Simulation summary

[mBEEF] rhombohedral K2H6SnO6 (space group No. 148), Ca atom occupying a K lattice site, substitution level 1/8: theoretical widest band gap in the vicinity of the Fermi level = 4.389 eV, theoretical ε(lowest unoccupied) − ε(highest occupied) = 0.000 eV
[HSE06] tetragonal CdFe2O4 (space group No. 141), neutral F interstitial, 28-atom supercell: theoretical widest band gap in the vicinity of the Fermi level = 1.600 eV, theoretical ε(lowest unoccupied) − ε(highest occupied) = 1.600 eV, M_tot per cell = 1 Bohr magnetons, highest spin magnetic moment among all atomic sites = 4.150 Bohr magnetons; vs experiment: undoped CdFe2O4 (Fd-3m): band gap = 2.3 eV
[AM05] orthorhombic YAlGeO5 (space group No. 55), Sb atom occupying a Ge lattice site, substitution level 1/4: theoretical widest band gap in the vicinity of the Fermi level = 2.130 eV, theoretical ε(lowest unoccupied) − ε(highest occupied) = 0.074 eV
[HSE06] 1:2 ordered perovskite Ba3CaTa2O9: theoretical widest band gap in the vicinity of the Fermi level = 4.888 eV, theoretical ε(lowest unoccupied) − ε(highest occupied) = 4.888 eV
[LDA] 3R-ScCuO2, Ta atom occupying a Cu lattice site, substitution level 1/7 (remark: doubtful): theoretical widest band gap in the vicinity of the Fermi level = 0.668 eV; vs experiment: undoped ScCuO2 (3-layer polytype, R-3m): optical gap = 3.88 eV (powder, UV-vis absorption spectra)
[r²SCAN] monoclinic Ba2ZnSi2O7 (space group No. 15): theoretical widest band gap in the vicinity of the Fermi level = 4.772 eV, theoretical ε(lowest unoccupied) − ε(highest occupied) = 4.772 eV
[DD-r2SCANH] Hf4ZrS10 (space group P-3m1), Nb substituting for Hf (site 1 of 2), 1 in 12 (remark: doubtful): theoretical widest band gap in the vicinity of the Fermi level = 0.759 eV, M_tot per cell = 0.500 Bohr magnetons, highest spin magnetic moment among all atomic sites = 0.365 Bohr magnetons
[GGA-PBEsol] tetragonal Bi2MoO6 (space group No. 136), Sn atom occupying a Bi lattice site, with 25% tin: theoretical widest band gap in the vicinity of the Fermi level = 0.690 eV, theoretical ε(lowest unoccupied) − ε(highest occupied) = 0.000 eV; vs experiment: undoped Bi2MoO6 (orthorhombic gamma phase (Aurivillius), Pca21): band gap = 2.73 eV (powder, UV-Vis diffuse reflectance)
[PBE0] chalcopyrite CuInTe2, Sb atom occupying a Cu lattice site, substitution level 1/8: theoretical widest band gap in the vicinity of the Fermi level = 0.764 eV, highest spin magnetic moment among all atomic sites = 0.000 Bohr magnetons; vs experiment: undoped CuInTe2 (I-42d): band gap = 1.06 eV
[HSE06] rhombohedral Cd2HgZnTe4 (space group No. 160): theoretical widest band gap in the vicinity of the Fermi level = 1.035 eV, theoretical ε(lowest unoccupied) − ε(highest occupied) = 1.035 eV
[HSE06] YCuS2 (space group P212121), P substituting for S (site 1 of 2), 1 in 16: theoretical widest band gap in the vicinity of the Fermi level = 1.623 eV, theoretical ε(lowest unoccupied) − ε(highest occupied) = 0.000 eV
[r2SCAN+rVV10] orthorhombic K2CuVS4 (space group No. 70), P atom occupying a S lattice site, substitution level 1/16 (remark: doubtful): theoretical widest band gap in the vicinity of the Fermi level = 0.723 eV
[M06-SX] triclinic Cd3Tl2Sb3 (space group No. 2): theoretical widest band gap in the vicinity of the Fermi level = 0.462 eV, theoretical ε(lowest unoccupied) − ε(highest occupied) = 0.462 eV
[r²SCAN] SrTeO3 (space group P21/c), S substituting for O (site 3 of 3), 1 in 24: theoretical widest band gap in the vicinity of the Fermi level = 3.793 eV, theoretical ε(lowest unoccupied) − ε(highest occupied) = 3.793 eV
[HSE06] triclinic K2MgH4Cr2O10 (space group No. 2), As atom occupying an O lattice site (site 3 of 5), substitution level 1/20 (remark: doubtful): theoretical widest band gap in the vicinity of the Fermi level = 1.429 eV
[DSH] triclinic Re3Cl8F (space group No. 1), two dopants in close proximity: theoretical widest band gap in the vicinity of the Fermi level = 2.153 eV, theoretical ε(lowest unoccupied) − ε(highest occupied) = 2.153 eV
[HSE06] BaFeS2O8 (space group P-3) (remark: doubtful): theoretical widest band gap in the vicinity of the Fermi level = 3.895 eV
[HSE06+D3(BJ)] rhombohedral Sb4SSeTe4 (space group No. 160), As atom occupying a S lattice site, substitution level 1/4: theoretical widest band gap in the vicinity of the Fermi level = 0.287 eV, theoretical ε(lowest unoccupied) − ε(highest occupied) = 0.000 eV
[HSE06] Cu2HgSiSe4 (space group Pmn21), Ti substituting for Hg, 1 in 4 (remark: doubtful): theoretical widest band gap in the vicinity of the Fermi level = 0.862 eV
[HSE06] monoclinic MgCd2ZnO4 (space group No. 12), neutral antisite Cd on the Zn sublattice, 32-atom supercell: theoretical widest band gap in the vicinity of the Fermi level = 2.036 eV, theoretical ε(lowest unoccupied) − ε(highest occupied) = 2.036 eV
[r2SCAN0] wurtzite CdS: theoretical widest band gap in the vicinity of the Fermi level = 3.168 eV, theoretical ε(lowest unoccupied) − ε(highest occupied) = 3.168 eV; vs experiment: band gap = 2.42 eV (hexagonal)
[HSE06] wolframite-type ScTaO4 (space group P2/c), Ru substituting for Sc, 1 in 4: theoretical widest band gap in the vicinity of the Fermi level = 2.276 eV, theoretical ε(lowest unoccupied) − ε(highest occupied) = 2.276 eV, M_tot per cell = 1 Bohr magnetons, highest spin magnetic moment among all atomic sites = 0.728 Bohr magnetons
[rVV10] rhombohedral Bi2Se3, Ca atom occupying a Bi lattice site, substitution level 1/14: theoretical widest band gap in the vicinity of the Fermi level = 0.425 eV, theoretical ε(lowest unoccupied) − ε(highest occupied) = 0.000 eV; vs experiment: undoped Bi2Se3 (tetradymite, R-3m): band gap = 0.27 eV (298 K)
[HSE06] rhombohedral LaOH (space group No. 166), neutral Li interstitial, 24-atom supercell: theoretical widest band gap in the vicinity of the Fermi level = 2.912 eV, theoretical ε(lowest unoccupied) − ε(highest occupied) = 0.682 eV, M_tot per cell = 1 Bohr magnetons, highest spin magnetic moment among all atomic sites = 0.030 Bohr magnetons